When a substitutional gallium impurity at the indium site in wurtzite InAs (substitution level 1/18) is calculated with HSE06 hybrid DFT, the substitution energy is -0.07 eV. When a substitutional scandium impurity at the aluminum site (site 2 of 5) in tetragonal TiAl3 (I4/mmm, #139) (4.17% Sc-doped) is calculated with HSE06 hybrid DFT, the density of states within about 0.4 eV of the Fermi level is 0.354 states/eV per atom. When a substitutional sodium impurity at the calcium site in rhombohedral CaSnO3 (R-3, #148) (substitution level 1/8) is calculated with AM05, the net spin moment of the cell is 0.955 μB and the largest spin moment on one atom is 0.064 μB. We ran HSE06 hybrid DFT on the orthorhombic TlI3(010) surface (Pnma, #62) (thickness t = 15.5 Å) and found that its ionization energy is 6.61 eV. We ran r2SCAN meta-GGA on the rhombohedral La2RuAlO6(11-20) surface (R-3, #148) (thickness t = 11.1 Å) and found that its surface energy is 1.32 J/m². We ran DFT (PBEsol) on the tetragonal CaLaCo4As4(101) surface (P4/mmm, #123) (thickness t = 14.8 Å) and found that its magnetic moment is 0.15 μB per atom. We ran HISS+SOC on the orthorhombic BaCaHgBi2(010) surface (Cmc2_1, #36) (thickness t = 9.3 Å) and found that its electron affinity is 1.85 eV. We ran HSE06 hybrid DFT on a neutral nickel vacancy defect in tetragonal Ti2NiAl (I4/mmm, #139) (simulation box of 32 atoms) and found that its density of states within about 0.4 eV of the Fermi level is 0.684 states/eV per atom. We ran HSE06 hybrid DFT on monoclinic SrYAuS3 (P2_1/m, #11) and found that its formation energy is -1.71 eV per atom. When trigonal Sb2Se3 (P-3m1, #164) is calculated with PET-MAD-S 1.6+D3(BJ) (machine-learned potential), the volume is 27.4 Å³ per atom. When Sb2Se3 (Pnma) is measured, the volume is 26.92 Å³/atom (diffraction). When the (11-20) surface of delta-Pd2Al3 (P-3m1) (8.4 Å film) is calculated with MACE-MPA-0 (machine-learned potential), the surface energy is 1.21 J/m². When a substitutional hafnium impurity at the calcium site in cubic BaCaZnIn (F-43m, #216) (substitution level 1/8) is calculated with r2SCAN+D3(BJ) (remark: doubtful), the density of states within about 0.4 eV of the Fermi level is 0.632 states/eV per atom.